Experimentally, Bi2Se3 (rhombohedral tetradymite, R-3m) has a bulk modulus of 53 GPa (300 K, high-pressure powder XRD). Calculations on orthorhombic Bi₂Se₃ in Pnma, #62 with r2SCAN+D4 yield a K0 of 28 GPa. Calculations on trigonal Ni₂In₃ in P3̄m1, #164 with r2SCAN yield a K0 of 110 GPa.